Q: What does DFT (PBEsol) give for O_B in LuFe4B (space group P6/mmm) (substitution level 1/6)?
A: The lattice parameter a is 4.914 Å, the c-axis lattice parameter is 6.914 Å, the ⟨d_NN⟩ (dopant site, 6-fold coordination) is 2.055 Å and the relative change in mean atomic volume is 0.029 %.

Q: What does r2SCAN meta-GGA give for Tl substituting for In (2-fold site) in IrIn3 (space group P42/mnm) (1 in 24)?
A: The lattice parameter a is 7.053 Å, the c-axis lattice parameter is 7.249 Å, the ⟨d_NN⟩ (dopant site, 2-fold coordination) is 2.697 Å and the relative change in mean atomic volume is 0.307 %.

Task: estimate the r2SCAN meta-GGA result for C_N in Ba2RuZnN (space group P4/mmm) (substitution level 1/6).
Answer: lattice parameter a 5.756 Å, c-axis lattice parameter 3.829 Å, ⟨d_NN⟩ (dopant site, 2-fold coordination) 1.912 Å and relative change in mean atomic volume 0.843 %

Q: What does r2SCAN meta-GGA give for Mg2ZrTiO6 (space group P4mm)?
A: The lattice parameter a is 3.813 Å and the c-axis lattice parameter is 10.40 Å.

Q: What does r2SCAN meta-GGA give for SrPdSn3 (space group I4mm)?
A: The lattice parameter a is 4.820 Å and the c-axis lattice parameter is 11.34 Å.
Experiment gives SrPdSn3 (I4mm) a = 4.793 Å (X-ray powder diffraction).

Q: What does r2SCAN+rVV10 give for In3Se4 (space group R-3m)?
A: The lattice parameter a is 4.003 Å and the c-axis lattice parameter is 38.11 Å.
In experiments on it, a = 3.964, c = 39.59 Å (layered rhombohedral).

Q: What does r2SCAN meta-GGA give for Ni substituting for Au in AuCu5Zn2 (space group Pbam) (1 in 4)?
A: The lattice parameter a is 5.248 Å, the cell length b is 10.44 Å, the c-axis lattice parameter is 3.651 Å, the ⟨d_NN⟩ (dopant site, 12-fold coordination) is 2.567 Å and the relative change in mean atomic volume is -1.943 %.

Task: estimate the r2SCAN meta-GGA result for Sn_V in VWTaC3 (space group P3m1) (substitution level 1/4).
Answer: lattice parameter a 3.111 Å, c-axis lattice parameter 7.564 Å, ⟨d_NN⟩ (dopant site, 6-fold coordination) 2.219 Å and relative change in mean atomic volume 3.860 %

Task: estimate the r2SCAN meta-GGA result for C substituting for B in HfB12 (space group Fm-3m) (2.08% C).
Answer: lattice parameter a 7.374 Å, ⟨d_NN⟩ (dopant site, 5-fold coordination) 1.644 Å and relative change in mean atomic volume 0.018 %

Task: estimate the r2SCAN meta-GGA result for Ru_Ir in CaZrIr4Si4 (space group P4/mmm) (substitution level 1/12).
Answer: lattice parameter a 4.033 Å, c-axis lattice parameter 9.859 Å, ⟨d_NN⟩ (dopant site, 4-fold coordination) 2.350 Å and relative change in mean atomic volume 0.070 %

Q: What does r2SCAN meta-GGA give for AgSbS2 (space group P4mm)?
A: The lattice parameter a is 3.878 Å, the c-axis lattice parameter is 5.895 Å, the mass per unit volume is 5.501 g/cc, the average nearest-neighbor distance is 2.485 Å and the minimum interatomic distance is 2.382 Å.
Measurements on AgSbS2 (miargyrite, C2/c) find a density of 5.26 g/cm³.

Task: estimate the r2SCAN meta-GGA result for Ti5GeSb2 (space group I4/mcm).
Answer: lattice parameter a 10.41 Å, c-axis lattice parameter 5.175 Å, mass per unit volume 6.573 g/cc, average nearest-neighbor distance 2.675 Å and minimum interatomic distance 2.587 Å

Task: estimate the r2SCAN meta-GGA result for TaTi2O6 (space group P4_2/mnm).
Answer: lattice parameter a 4.690 Å, c-axis lattice parameter 8.980 Å, mass per unit volume 6.265 g/cc, average nearest-neighbor distance 1.977 Å and minimum interatomic distance 1.971 Å

Task: estimate the r2SCAN meta-GGA result for In_Ge in CaRh2GeP (space group I4mm) (In doping level: 11.1%).
Answer: lattice parameter a 4.062 Å, c-axis lattice parameter 10.28 Å, ⟨d_NN⟩ (dopant site, 5-fold coordination) 2.618 Å and relative change in mean atomic volume 1.290 %

Q: What does r2SCAN meta-GGA give for a vanadium atom occupying a Nb lattice site in Ta5Nb2MoC8 (space group C2/m) (substitution level 1/4)?
A: The lattice parameter a is 10.85 Å, the cell length b is 6.282 Å, the c-axis lattice parameter is 6.276 Å, the ⟨d_NN⟩ (dopant site, 6-fold coordination) is 2.189 Å and the relative change in mean atomic volume is -1.105 %.

Task: estimate the DFT (PBEsol) result for Ti substituting for Fe in FeSn2 (space group I4/mcm) (12.5% Ti) (remark: not the ground state).
Answer: lattice parameter a 6.501 Å, c-axis lattice parameter 5.267 Å, ⟨d_NN⟩ (dopant site, 10-fold coordination) 2.792 Å and relative change in mean atomic volume 2.362 %

Q: What does r2SCAN meta-GGA give for Zn6S2Se3Te (space group Cm)?
A: The lattice parameter a is 13.24 Å, the cell length b is 3.999 Å and the c-axis lattice parameter is 11.27 Å.

Task: estimate the r2SCAN meta-GGA result for Sn_Ge in Ti5Ge3 (space group P-31m) (substitution level 1/18).
Answer: lattice parameter a 7.573 Å, c-axis lattice parameter 5.211 Å, ⟨d_NN⟩ (dopant site, 11-fold coordination) 2.832 Å and relative change in mean atomic volume 1.050 %

Task: estimate the r2SCAN meta-GGA result for RuRh3 (space group Pm-3m).
Answer: lattice parameter a 3.794 Å, mass per unit volume 12.46 g/cc, average nearest-neighbor distance 2.683 Å and minimum interatomic distance 2.683 Å

Task: estimate the DFT (PBEsol) result for NbWCo6 (space group P-6m2).
Answer: lattice parameter a 5.070 Å and c-axis lattice parameter 4.068 Å

Task: estimate the r2SCAN meta-GGA result for Si_In in Pd2ZnIn (space group P4/mmm) (substitution level 1/8).
Answer: lattice parameter a 3.151 Å, c-axis lattice parameter 6.245 Å, ⟨d_NN⟩ (dopant site, 14-fold coordination) 2.852 Å and relative change in mean atomic volume -1.124 %

Task: estimate the r2SCAN meta-GGA result for Sc_Ir in IrGe4 (space group P3_121) (Sc doping level: 11.1%).
Answer: lattice parameter a 6.297 Å, c-axis lattice parameter 7.901 Å, ⟨d_NN⟩ (dopant site, 8-fold coordination) 2.780 Å and relative change in mean atomic volume 2.119 %

Q: What does r2SCAN meta-GGA give for Tl_In in chalcopyrite CuInS2 (Tl doping level: 6.25%)?
A: The lattice parameter a is 5.528 Å, the c-axis lattice parameter is 11.14 Å, the ⟨d_NN⟩ (dopant site, 4-fold coordination) is 2.579 Å and the relative change in mean atomic volume is 0.333 %.

Q: What does r2SCAN meta-GGA give for Pt_Ag in Ba5Ag (space group P4/mmm) (substitution level 1/4)?
A: The lattice parameter a is 4.188 Å, the c-axis lattice parameter is 18.33 Å, the ⟨d_NN⟩ (dopant site, 8-fold coordination) is 3.408 Å and the relative change in mean atomic volume is -2.029 %.

Q: What does r2SCAN meta-GGA give for Sc3NiCu2 (space group Cmmm)?
A: The lattice parameter a is 4.535 Å, the cell length b is 13.56 Å and the c-axis lattice parameter is 3.216 Å.

Q: What does r2SCAN meta-GGA give for As_N (site 3 of 3) in Hf3ZrN3 (space group R3m) (substitution level 1/12)?
A: The lattice parameter a is 3.259 Å, the c-axis lattice parameter is 32.03 Å, the ⟨d_NN⟩ (dopant site, 6-fold coordination) is 2.509 Å and the relative change in mean atomic volume is 4.707 %.

Q: What does r2SCAN+D3(BJ) give for Te_Se (site 2 of 3) in In4Se3S (space group P-6m2) (substitution level 1/18)?
A: The lattice parameter a is 3.997 Å, the c-axis lattice parameter is 33.69 Å, the ⟨d_NN⟩ (dopant site, 3-fold coordination) is 2.800 Å and the relative change in mean atomic volume is 0.974 %.

Task: estimate the r2SCAN meta-GGA result for Pd_Pt in Ir2Pt (space group P-3m1) (substitution level 1/9).
Answer: lattice parameter a 2.743 Å, c-axis lattice parameter 6.699 Å, ⟨d_NN⟩ (dopant site, 12-fold coordination) 2.756 Å and relative change in mean atomic volume -0.160 %

Q: What does r2SCAN meta-GGA give for Rb2AgCuBr4Cl2 (space group I4/mmm)?
A: The lattice parameter a is 7.370 Å and the c-axis lattice parameter is 10.67 Å.

Q: What does r2SCAN meta-GGA give for Zr_Au in A15 Ti3Au (substitution level 1/8)?
A: The lattice parameter a is 5.113 Å, the ⟨d_NN⟩ (dopant site, 12-fold coordination) is 2.904 Å and the relative change in mean atomic volume is 1.519 %.

Task: estimate the r2SCAN meta-GGA result for Hf2TaGe2 (space group P4/mbm).
Answer: lattice parameter a 6.913 Å and c-axis lattice parameter 3.725 Å

Task: estimate the r2SCAN meta-GGA result for La6CN2O3 (space group C2/m).
Answer: lattice parameter a 16.20 Å, cell length b 3.735 Å and c-axis lattice parameter 7.431 Å